formula	space group	system	theory	remark	result	measured
ordered W$_{0.75}$Mo$_{0.25}$S$_{1.75}$Te$_{0.25}$	P3m1	bismuth substituting for tellurium, 1/4 substitution	HSE06+D3(BJ)	-	calculated largest E$_g$ near the Fermi energy 0.256 eV; calculated energy gap between occupied and unoccupied states 0.000 eV	-
(001)-oriented LaNiCu$_2$ surface	P-1	6.0 Å thick film	AM05	doubtful: it includes the strain energy of another functional's geometry	E$_{surf}$ 1.58 J/m2	-
BaSrMg2Bi4	I4mm	Pb substituting for Bi (site 2 of 3), 1 in 20	PET-OMat-S (machine-learned potential)	-	substitutional energy 0.76 eV	-
Rh$_4$Pt	I4/m	-	DFT-HSE06	-	DOS near E$_F$ (about ±0.4 eV) 1.006 states/eV per atom	-
MgAl$_2$O$_4$ spinel	Fd-3m	iron substituting for aluminum, 1/16 substitution	DFT-r2SCAN	-	a 8.101 angstrom; mean dopant–neighbour distance over the 6 closest atoms 2.014 angstrom; change in average atomic volume 0.870 %	-
LaScPd$_2$	P4/mmm	neutral lanthanum antisite on the palladium site, 32-atom simulation cell, with respect to the elemental phases	DFT-HSE06	doubtful: it includes the strain energy of another functional's geometry	energy of formation 3.08 eV	-
TiIrO$_4$	I4$_1$md	-	DFT-r2SCAN	doubtful: the average over energy may be far from the value at the Fermi level itself, and can even change the other way	DOS near E$_F$ (about ±0.4 eV) 0.412 states/eV per atom	-
ordered CdS$_{0.6}$Te$_{0.4}$	Imm2	-	DFT-PBEsol	without LO-TO splitting	highest-frequency Γ mode without LO–TO splitting 287 cm⁻¹	-
(100)-oriented Ta$_2$NbW$_2$Mo$_4$ surface	C2/m	6.4 Å thick film	PET-OMat-S (machine-learned potential)	-	E$_{surf}$ 3.14 J/m2	-
MgY$_2$Sc	-	(110)-oriented film, ca. 7 Å thick	DFT-r2SCAN	-	calculated electronic band gap 0.00 eV	-
MnRhCoSi	F-43m	-	DFT-PBEsol	-	incompressibility 237 GPa	-
Ge	P-3m1	molybdenum at a substitutional site, 1/36 substitution	PBEsol+DMFT	-	maximum PM-phase persistent d-shell moment 2.005 Bohr magnetons; maximum equal-time d-shell moment 2.515 Bohr magnetons	-
ilmenite-type MgGeO$_3$	-	tungsten substituting for magnesium, 1/8 substitution	DFT-r2SCAN	-	substitutional energy 7.80 eV	-
(110)-oriented Rh$_2$CoAl surface	Fm-3m	4.2 Å thick film	SevenNet-l3i5 (machine-learned potential)	-	E$_{surf}$ 1.94 J/m2	-
fcc Co	-	-	DFT-HSE06	-	DOS near E$_F$ (about ±0.4 eV) 0.481 states/eV per atom; degree of spin polarisation around E$_F$ -57.54 %; largest local magnetic moment (spin contribution) 2.000 Bohr magnetons	Co (cubic close-packed (fcc), nanocrystalline, Fm-3m): ordered moment 1.8 μB (film, 21.6 nm, for Co, 300 K, SQUID magnetometry)
WGe$_2$	P6$_2$22	-	DFT-r2SCAN	-	cell volume per atom 15.1 A^3/atom	-
(110)-oriented IrNi$_3$CuAl$_5$ surface	P4mm	4.1 Å thick film	DFT (LDA)	-	calculated electronic band gap 0.00 eV	-
TaVO5	P4/n	-	DFT-HSE06	-	median ħω of optical transitions 7.665 eV	-
(11-20)-oriented TaMo$_2$C surface	P6$_3$/mmc	4.5 Å thick film	optB88-vdW	-	DOS near E$_F$ (about ±0.2 eV) 1.068 states/eV per atom	-
willemite (Zn$_2$SiO$_4$)	-	-	MACE-MPA-0 (machine-learned potential)	-	cell volume per atom 13.0 A^3/atom	volume 12.42 Å³/atom (diffraction)
CaCu2Al	R3m	(11-20) surface, 10.4 Å film	DFT-r2SCAN	-	DOS near E$_F$ (about ±0.2 eV) 0.510 states/eV per atom	-
TiNb$_2$Mo$_5$	I4/mmm	vanadium substituting for titanium, 1/4 substitution	DFT-r2SCAN	-	DOS near E$_F$ (about ±0.4 eV) 0.712 states/eV per atom	-
In$_6$Ga$_2$Bi	C2/m	-	DFT-HSE06	-	calculated electronic band gap 0.00 eV	-
hexagonal close-packed Ni	-	iridium at a substitutional site, dopant: Ir, 4.17%	DFT-PBEsol	-	a 2.462 angstrom; lattice parameter c 4.038 angstrom; mean dopant–neighbour distance over the 12 closest atoms 2.492 angstrom; change in average atomic volume 1.837 %	-
Ge4S2SeTe	R3m	(11-20) surface, 7.8 Å film	PET-OMat-S (machine-learned potential)	-	E$_{surf}$ 0.16 J/m2	-
In$_3$PAs$_2$	Pm	-	PET-OMat-S (machine-learned potential)	-	incompressibility 51 GPa	-
Al$_5$NP$_4$	I-4	neutral missing aluminum atom (next to 4 P), calculated in a cell of 30 atoms	BLYP+D3	-	net magnetic moment of the simulation cell (spin only) 3 Bohr magnetons; largest local magnetic moment (spin contribution) 0.492 Bohr magnetons	-
BaZnSe$_2$	P4$_2$/m	-	DFT-r2SCAN	-	incompressibility 26 GPa	-
Pt3Pd2Cu	P-3m1	(10-10) surface, 7.1 Å film	DFT-PBEsol	-	E$_{surf}$ 2.11 J/m2	-
Cu$_2$BiO$_4$	C2/c	selenium substituting for bismuth, 1/4 substitution	DFT-HSE06	-	DOS near E$_F$ (about ±0.4 eV) 0.005 states/eV per atom; net magnetic moment of the simulation cell (spin only) 5 Bohr magnetons; largest local magnetic moment (spin contribution) 0.727 Bohr magnetons	-
(100)-oriented ReCr$_2$O$_6$ surface	P4$_2$/mnm	4.5 Å thick film	DFT-PBEsol	-	net magnetization 0.64 μB per atom	-
(11-20)-oriented La$_2$YSc surface	R3m	7.0 Å thick film	DFT-HSE06	-	DOS near E$_F$ (about ±0.2 eV) 1.218 states/eV per atom	-